crystal & symmetry & case & measured & functional & remark & volume per atom [Å3/atom] \\
\hline
L12 ZnPt3 & Pm-3m & - & volume = 14.75 Å³/atom (diffraction) & PBEsol & - & 14.6 \\
MgCdZnO$_{3}$ & No. 156 & (0001) biaxial strain, ε = -1% & - & PBEsol & - & 13.1 \\
YAl2Ga2N5 & R3m & - & - & PBEsol & - & 12.2 \\
RuCo$_{2}$NiSi$_{8}$ & No. 123 & (001) biaxial strain, ε = +1% & - & GFN1-xTB (tight binding) & doubtful: it relaxed to a cell whose proportions differ from the given one's by over 8% & 14.7 \\
In$_{5}$NP$_{2}$As$_{2}$ & No. 160 & pressurized to 1 GPa & - & PET-MAD-S 1.6+D3(BJ) (machine-learned potential) & - & 23.9 \\
SrYPb$_{4}$ & No. 119 & - & - & MS-B86bl & - & 33.7 \\
In$_{3}$GaAlN$_{5}$ & No. 160 & (10$\bar{1}$0) biaxial strain, ε = -3% & - & B3LYP & - & 13.5 \\
Ru2CuAl3 & Amm2 & - & - & BEEF-vdW & - & 13.9 \\
Cd$_{2}$HgZnTe$_{4}$ & No. 8 & - & - & PBEsol & - & 32.6 \\
RbAgO$_{2}$ & No. 15 & - & - & r2SCAN+D3(BJ) & - & 21.4 \\
Pb$_{3}$HgSTe$_{3}$ & No. 160 & - & - & HSE06 & - & 30.8 \\
alpha-PbO & P4/nmm & -1.5% uniaxial strain along [001] & unstrained PbO (P4/nmm): volume = 19.68 Å³/atom (77 K, diffraction) & LDA & - & 18.7 \\